| Compound | Space group | System | Method | Remark | Result | experiment |
|---|---|---|---|---|---|---|
| IrCuAl6 | P4/mmm | - | MACE-MPA-0 (machine-learned potential) | - | c44 31.32 GPa; Voigt-Reuss-Hill Poisson ratio ν_VRH 0.373; longitudinal sound speed in the polycrystalline material 5.405 km s⁻¹; polycrystalline shear wave velocity 2.433 km s⁻¹; Debye temperature from elastic constants 335.1 K | - |
| tetragonal CdZn2S3 | I-4m2, no. 119 | +2.25% (001) biaxial strain, out-of-plane dimension fixed | SCAN | - | hole eff. mass (directional harmonic avg.) 0.402 m0 | - |
| cubic MgHfIr2 | Fm-3m, no. 225 | - | optB88-vdW | without LO-TO splitting | top zone-centre optical mode 318 cm⁻¹ | - |
| tetragonal AgAlSiSe4 | I-4, no. 82 | uniaxially strained by -2% along [001] | DFT (PBEsol) | - | lowest ω_opt(Γ) (< 0 if imaginary) 50.51 cm⁻¹; average high-frequency dielectric constant 7.594; mean long-wavelength refractive index 2.756; birefringence Δn (ne − no) -0.061 | - |
| trigonal Li2AlF6 | P-3m1, no. 164 | - | SevenNet-l3i5 (machine-learned potential) | - | formation energy per atom -2.85 eV/atom | - |
| monoclinic Hf3S4Se2 | Cm, no. 8 | - | r2SCAN+rVV10 | - | hole eff. mass (directional harmonic avg.) 0.338 m0 | - |
| L10 MnPd | P4/mmm | +2% uniaxial strain along [001] | PET-OMat-S (machine-learned potential) | doubtful: it relaxed to a cell whose proportions differ from the given one's by over 8% | volume per atom 15.2 Å^3/atom | unstrained MnPd (P4/mmm): volume = 14.84 Å³/atom (diffraction) |
| Mg2PtAg | Pmmm | - | DFT (PBEsol) | - | lowest ω_opt(Γ) (< 0 if imaginary) 91.27 cm⁻¹ | - |
| rhombohedral Cs3Ag3Sb2 | R-3m, no. 166 | - | MVS | - | hole eff. mass (directional harmonic avg.) 0.843 m0 | - |
| Ag4Cd2Si2SeS7 | Pm | - | hybrid DFT (HSE06) | - | volume per atom 22.9 Å^3/atom | - |
| cubic RbPbIrH6 | F-43m, no. 216 | - | DFT-LDA | without LO-TO splitting | top zone-centre optical mode 1990 cm⁻¹ | - |
| orthorhombic Sr2Mg2HfScPt4 | C222, no. 21 | - | DFT (PBEsol) | - | lowest ω_opt(Γ) (< 0 if imaginary) 63.19 cm⁻¹ | - |
| orthorhombic LuCoC2 | Amm2, no. 38 | shear strain of +1.5% between the [001] and [010] directions | DFT (r2SCAN) | doubtful | mean carrier speed at the Fermi energy 2.519 10⁵ m/s | - |
| HfZrMoCu | F-43m | on the lattice of HfZrMoIr | DFT (r2SCAN) | - | lowest ω_opt(Γ) (< 0 if imaginary) 149.9 cm⁻¹; electron-phonon coupling constant λ 0.364; electron mean free path at 300 K 5.915 nm | - |
| cubic ordered Zn0.25Hg0.75S | P-43m, no. 215 | - | DFT (PBEsol) | - | ω_max(Γ) of the simulation cell 291.1 cm⁻¹; mixing energy relative to ZnS and HgS in the F-43m structure 12.36 meV atom⁻¹ | - |
| ReMn2Ga | Fm-3m | - | PBEsol+DMFT | - | theoretical energy gap 0.00 eV | - |